Calculated properties

Formula	Symmetry	Case	Method	Remark	Calculated smallest direct gap [eV]	experiment
Hf₂TiS₆	C2/m	+2% (001) biaxial strain	PBE+D3(BJ)	-	0.391	-
Ba₂HfZrO₆	P4/mmm	uniaxially strained by +4.5% along [100], zero transverse strain	DFT-PBE	-	3.141	-
Ta₂O₅	Cmmm	-	r2SCANh	-	3.973	Ta2O5 (Amm2): band gap = 4.0 eV (powder, diffuse reflectance)
rutile MgF₂	P4₂/mnm	-0.5% (001) biaxial strain	GW (G₀W₀@PBE)	-	11.41	unstrained MgF2 (P42/mnm): band gap = 12.4 eV (reflectance)
TiGeO₄	Cmmm	-	DFT-r2SCAN	-	1.711	-
WMo₃Te₈	Imm2	-0.8% (010) biaxial strain	rVV10	-	0.872	-
GeSiN₂O	P2₁	-	HSE06@PBE	-	5.399	-
CsYO₂	P6₃/mmc	P = 6 GPa	DFT-HSE06	-	4.584	-
GeSi₃O₈	C2	+2% (001) biaxial strain	HSE06@PBE	-	6.497	-
Sr₂TiSnO₆	I4/m	ε_[001] = +0.8%, uniaxial	DFT-PBEsol	-	3.034	-
PbSnO3	P4mm	-	GW (G₀W₀@PBE)	-	3.337	PbSnO3 (Fd-3m): band gap = 2.8 eV (powder, UV-vis diffuse reflectance)
KCaCO₃F	P-6m2	(0001) in-plane biaxial strain of +2%, no out-of-plane cell relaxation	HSE06@PBE	-	6.088	-
chalcopyrite MgSiN2	I-42d	-	AM05	-	3.599	MgSiN2 (Pna21): smallest direct gap = 6.35 eV (film, optical transmittance)
NiPS₃	C2/m	-1% (001) biaxial strain	r2SCAN+rVV10	-	1.625	unstrained NiPS3 (monoclinic, C2/m): band gap = 1.6 eV (approximate)
GaN	P63/mmc	-	LDA (VWN)	-	1.581	GaN (P63mc): band gap = 3.39 eV (300 K)
Ge₂BiSb₃Te₈	Cm	ε_[100] = -2.4%, uniaxial	HSE06@PBE	doubtful: the step to a band edge, which was taken from another method's bands, may not hold here	0.451	-
AlGaAs₂	P3m1	-	HSE06@PBE	-	1.489	-
anatase-type ZrO₂	I4₁/amd	ε_[001] = -0.75%, uniaxial	GW (G₀W₀@PBEsol)	-	5.951	unstrained ZrO2 (monoclinic, P21/c): smallest direct gap = 5.3 eV (electron energy loss spectroscopy)
α-quartz SiO₂	P3₂21	-	PBE0	-	8.727	SiO2 (P42/mnm): optical gap = 8.75 eV (single crystal, 290 K, optical absorption threshold)
Hf3Zr3N4O6	Cm	-	HSE06@PBE	-	4.470	-
CdMg3S4	P3m1	-	HSE06@PBE	-	3.178	-
PbAs₂Se₂Te₂	R-3m	in the unit cell of PbAs₂S₂Te₂	r2SCAN+rVV10	-	0.434	-
GaAlSb₂	P3m1	-	PBE+D3	-	0.148	-
Sr₂HfZrO₆	P4/mcc	+1.5% (001) biaxial strain	HSE06@PBE	-	5.620	-